Calculations on IrAsSe [P213] with vdW-DF2 yield a mean atomic volume of 20.2 Å³/atom. With DFT-r2SCAN, we obtain for SrCF [#12] a mean atomic volume of 17.7 Å³/atom. With DFT-PBEsol, we obtain for ScPtIn2 [Cmcm] a mean atomic volume of 20.2 Å³/atom. Calculations on Cu$_{3}$InP$_{2}$O$_{8}$ [#12] with MACE-MPA-0 (machine-learned potential) yield a mean atomic volume of 12.2 Å³/atom. Calculations on Rh$_{4}$Ni [#12] with PET-OMat-S (machine-learned potential) yield a mean atomic volume of 13.5 Å³/atom. With GAM, we obtain for Ga$_{6}$AlInAs$_{6}$Sb$_{2}$ [#6] a mean atomic volume of 27.1 Å³/atom. Calculations on Cu$_{4}$MnTe$_{4}$ [#121] with PET-OMat-S (machine-learned potential) yield a mean atomic volume of 23.7 Å³/atom. With DFT-PBEsol, we obtain for Sr$_{4}$Cu$_{2}$Al$_{3}$ [#12] a mean atomic volume of 27.2 Å³/atom. Calculations on Mg2Cd3S2Te3 [I-4m2] with DFT-PBEsol yield a mean atomic volume of 29.8 Å³/atom. With DFT-r2SCAN, we obtain for CoIn$_{3}$ [#136] a mean atomic volume of 20.5 Å³/atom. Experimentally, it has a volume of 20.70 Å³/atom (diffraction). With DFT-PBEsol, we obtain for CuSnBiSe$_{3}$ [#11] a mean atomic volume of 24.7 Å³/atom. Calculations on Ag$_{2}$CuInS$_{4}$ [#82] with PET-OMAD-S (machine-learned potential) yield a mean atomic volume of 21.4 Å³/atom. Calculations on HfV$_{2}$Ga$_{4}$ [#139] with DFT-r2SCAN yield a mean atomic volume of 15.1 Å³/atom. With r²SCAN+D3(BJ), we obtain for ordered GaTe$_{0.5}$S$_{0.5}$ [#186] a mean atomic volume of 25.9 Å³/atom. With DFT-r2SCAN, we obtain for Ga2GeO5 [Pnnm] a mean atomic volume of 12.4 Å³/atom. With DFT-PBEsol, we obtain for La$_{4}$Pd$_{4}$Zn$_{3}$Sn [#6] a mean atomic volume of 21.4 Å³/atom. With SevenNet-0 (machine-learned potential), we obtain for V3C [Pnma] a mean atomic volume of 11.1 Å³/atom. Calculations on Fe$_{5}$Pt$_{4}$Pd [#123] with EAM (force field) yield a mean atomic volume of 12.9 Å³/atom. Calculations on PdIn [#12] with PET-OMAD-S (machine-learned potential) yield a mean atomic volume of 18.3 Å³/atom. Calculations on La$_{2}$AsBi [#166] with DFT-r2SCAN yield a mean atomic volume of 33.2 Å³/atom. Calculations on Fr$_{3}$KBr$_{3}$Cl [#38] with DFT-HSE06 yield a mean atomic volume of 47.4 Å³/atom. Calculations on caesium uranate [#139] with DFT-r2SCAN yield a mean atomic volume of 20.7 Å³/atom. With DFT-r2SCAN, we obtain for ScZn$_{2}$Ga$_{2}$ [#139] a mean atomic volume of 16.8 Å³/atom. Calculations on silver sesquioxide [#43] with PET-MAD-S 1.6 (machine-learned potential) yield a mean atomic volume of 12.4 Å³/atom. Experimentally, Ag2O3 (Fdd2) has a volume of 12.36 Å³/atom (diffraction). With PET-OMat-S (machine-learned potential), we obtain for Co$_{6}$TiSi$_{4}$ [#187] a mean atomic volume of 11.7 Å³/atom. Calculations on CdCN2 [R-3m] with DFT-HSE06 yield a mean atomic volume of 13.3 Å³/atom. As measured, it has a volume of 13.10 Å³/atom (diffraction). With r²SCAN+SOC, we obtain for In$_{3}$Te [#166] a mean atomic volume of 29.5 Å³/atom. Calculations on TaNi$_{2}$Ge$_{3}$ [#123] with BEEF-vdW yield a mean atomic volume of 14.8 Å³/atom. Calculations on Ni$_{5}$Pd$_{3}$Cu$_{4}$Sn$_{4}$ [#47] with HSEsol+SOC yield a mean atomic volume of 13.5 Å³/atom. With DFT-HSE06, we obtain for Pb$_{7}$S$_{2}$Se$_{2}$Te$_{3}$ [#2] a mean atomic volume of 30.7 Å³/atom. Calculations on TaMoN$_{2}$ [#164] with PET-OMat-S (machine-learned potential) yield a mean atomic volume of 10.5 Å³/atom. With DFT-r2SCAN, we obtain for HfW$_{2}$RuO$_{8}$ [#35] a mean atomic volume of 11.4 Å³/atom.